Cu<sub>2</sub>AgIn in #164 was studied in PET-OMat-S (machine-learned potential), where its Voigt–Reuss–Hill shear modulus equals 19.09 GPa, its E<sub>Hill</sub> equals 53.20 GPa, its stiffness matrix element C11 equals 97.48 GPa, its stiffness matrix element C12 equals 69.58 GPa, its stiffness matrix element C13 equals 73.26 GPa and its stiffness matrix element C33 equals 131.7 GPa. β-AgI was studied in GFN1-xTB (tight binding), where its Voigt–Reuss–Hill shear modulus equals 9.39 GPa, its E<sub>Hill</sub> equals 26.20 GPa, its stiffness matrix element C11 equals 54.38 GPa, its stiffness matrix element C12 equals 36.11 GPa and its stiffness matrix element C13 equals 33.13 GPa. In the lab, AgI (P63mc) shows a shear modulus of 4.39 GPa (wurtzite, 298 K, Hill average of measured single-crystal constants, ultrasonic pulse), a Young's modulus of 12 GPa (β), a C11 of 29.3 GPa (β, single crystal, 298 K, constant electric field), a C12 of 21.3 GPa (β, single crystal, 298 K, constant electric field) and a C13 of 19.6 GPa (β, single crystal, 298 K, constant electric field). NaMgBi in P4/nmm was studied in DFT-PBEsol, where its Voigt–Reuss–Hill shear modulus equals 14.04 GPa, its E<sub>Hill</sub> equals 35.68 GPa, its stiffness matrix element C11 equals 59.94 GPa, its stiffness matrix element C12 equals 6.63 GPa and its stiffness matrix element C13 equals 13.59 GPa. Within PET-MAD-S 1.6 (machine-learned potential), SnGe in P-3m1 is found to have a Voigt–Reuss–Hill shear modulus of 21.54 GPa, an E<sub>Hill</sub> of 56.13 GPa, a stiffness matrix element C11 of 72.48 GPa, a stiffness matrix element C12 of 32.66 GPa, a stiffness matrix element C13 of 30.15 GPa and a stiffness matrix element C33 of 99.27 GPa. Within MACE-MPA-0 (machine-learned potential), Ru<sub>2</sub>Zr<sub>3</sub>HfN<sub>6</sub> in #164 is found to have a Voigt–Reuss–Hill shear modulus of 95.55 GPa, an E<sub>Hill</sub> of 252.5 GPa, a stiffness matrix element C11 of 362.3 GPa, a stiffness matrix element C12 of 157.2 GPa, a stiffness matrix element C13 of 153.1 GPa and a stiffness matrix element C33 of 482.1 GPa. AlScN<sub>2</sub> in #123 was studied in PET-OMat-S (machine-learned potential), where its Voigt–Reuss–Hill shear modulus equals 164.3 GPa, its E<sub>Hill</sub> equals 390.7 GPa, its stiffness matrix element C11 equals 454.1 GPa, its stiffness matrix element C12 equals 55.23 GPa, its stiffness matrix element C13 equals 124.0 GPa and its stiffness matrix element C33 equals 368.7 GPa. Within MACE-MPA-0 (machine-learned potential), luzonite-type Ga<sub>3</sub>InAs<sub>4</sub> is found to have a Voigt–Reuss–Hill shear modulus of 25.34 GPa, an E<sub>Hill</sub> of 66.13 GPa, a stiffness matrix element C11 of 73.79 GPa, a stiffness matrix element C12 of 47.82 GPa, a stiffness matrix element C44 of 39.56 GPa and a VRH Poisson's ratio of 0.305. Within PET-MAD-S 1.6 (machine-learned potential), HfZr in Cm is found to have a Voigt–Reuss–Hill shear modulus of 41.63 GPa and an E<sub>Hill</sub> of 107.4 GPa. PbSi<sub>11</sub> in #156 was studied in DFT-PBEsol, where its Voigt–Reuss–Hill shear modulus equals 41.63 GPa, its E<sub>Hill</sub> equals 107.0 GPa, its stiffness matrix element C11 equals 142.4 GPa, its stiffness matrix element C12 equals 54.10 GPa, its stiffness matrix element C13 equals 49.67 GPa and its stiffness matrix element C33 equals 157.8 GPa. Hf2Rh in I4/mcm was studied in PET-MAD-S 1.6 (machine-learned potential), where its Voigt–Reuss–Hill shear modulus equals 28.22 GPa, its E<sub>Hill</sub> equals 78.98 GPa, its stiffness matrix element C11 equals 184.8 GPa, its stiffness matrix element C12 equals 131.8 GPa, its stiffness matrix element C13 equals 83.93 GPa and its stiffness matrix element C33 equals 207.1 GPa. Bi<sub>2</sub>AlIn in #156 was studied in PET-OMAD-S (machine-learned potential), where its Voigt–Reuss–Hill shear modulus equals 15.72 GPa, its E<sub>Hill</sub> equals 41.38 GPa, its stiffness matrix element C11 equals 58.80 GPa, its stiffness matrix element C12 equals 29.43 GPa, its stiffness matrix element C13 equals 22.89 GPa and its stiffness matrix element C33 equals 70.16 GPa. CrSi<sub>2</sub> in #139 was studied in PET-OMat-S (machine-learned potential), where its Voigt–Reuss–Hill shear modulus equals 161.6 GPa, its E<sub>Hill</sub> equals 380.4 GPa, its total energy with respect to the P6422 structure equals -29.96 meV/atom, its VRH Poisson's ratio equals 0.177, its polycrystalline longitudinal elastic wave velocity v<sub>l</sub> equals 9.072 km/s and its polycrystalline shear wave velocity equals 5.683 km/s. Measurements on CrSi2 (P6222) find a shear modulus of 153.3 GPa (single crystal), a Young's modulus of 354.6 GPa (single crystal) and a Poisson's ratio of 0.18. Within PET-MAD-S 1.6 (machine-learned potential), Hg<sub>2</sub>SSe in #8 is found to have a Voigt–Reuss–Hill shear modulus of 13.73 GPa and an E<sub>Hill</sub> of 37.73 GPa. Al<sub>3</sub>CuNiCo in #99 was studied in PET-OMat-S (machine-learned potential), where its Voigt–Reuss–Hill shear modulus equals 70.13 GPa, its E<sub>Hill</sub> equals 181.1 GPa, its stiffness matrix element C11 equals 193.3 GPa, its stiffness matrix element C12 equals 123.2 GPa, its stiffness matrix element C13 equals 121.2 GPa and its stiffness matrix element C33 equals 185.7 GPa. Ru<sub>4</sub>SiGe<sub>3</sub> in #146 was studied in PET-OMat-S (machine-learned potential), where its Voigt–Reuss–Hill shear modulus equals 74.62 GPa, its E<sub>Hill</sub> equals 195.6 GPa, its stiffness matrix element C11 equals 290.6 GPa, its stiffness matrix element C12 equals 122.6 GPa, its stiffness matrix element C13 equals 102.1 GPa and its stiffness matrix element C33 equals 316.5 GPa. Within PET-OMat-S (machine-learned potential), half-Heusler BiCoHf is found to have a Voigt–Reuss–Hill shear modulus of 68.57 GPa, an E<sub>Hill</sub> of 172.6 GPa, a stiffness matrix element C11 of 240.5 GPa, a stiffness matrix element C12 of 58.34 GPa, a stiffness matrix element C44 of 56.63 GPa and a VRH Poisson's ratio of 0.258.